First-principles data

## Ni2HgSi in #123, at 12 GPa
GGA-PBE results
lowest q = 0 optical phonon frequency ν_opt (minus sign if imaginary): 84.35 1/cm

## In5Bi3 in #140, -0.75% uniaxial strain parallel to [110]
GGA-PBE results
calculated band gap: 0.00 eV
lab value: unstrained In5Bi3 (tetragonal, I4/mcm): band gap 0 eV (a metal, no gap)

## tellurium-I
SevenNet-l3i5 (machine-learned potential) results
volume: 35.4 Å³ per atom
lab value: volume 34.00 Å³/atom (diffraction)

## Ga4TeSe2S in #160, -2.25% uniaxial strain parallel to [11-20]
PET-MAD-S 1.6+D3(BJ) (machine-learned potential) results
volume: 24.6 Å³ per atom

## CrTaTe4, sheet
GGA-PBEsol results
unit cell dimension a: 3.641 Å
cell length b: 6.284 Å
mean distance to the closest neighbouring atom: 2.686 Å
vertical distance between the top and bottom atoms: 3.658 Å

## BeCd4Zn3O8 in #6
MACE-MPA-0+D3(BJ) (machine-learned potential) results
remark: without LO-TO splitting
highest-frequency Γ mode without LO–TO splitting: 744 1/cm

## Sr2TiCoO6 in #123, +1.5% uniaxial strain parallel to [001]
CHGNet 0.3.0 (machine-learned potential) results
strain energy: 0.915 meV per atom
uniaxial stress (+ tensile, − compressive): 1.575 GPa

## RuWCN in #187, at 12 GPa
r²SCAN results
electronic density of states near the Fermi level (within about 0.2 eV): 0.613 states/eV per atom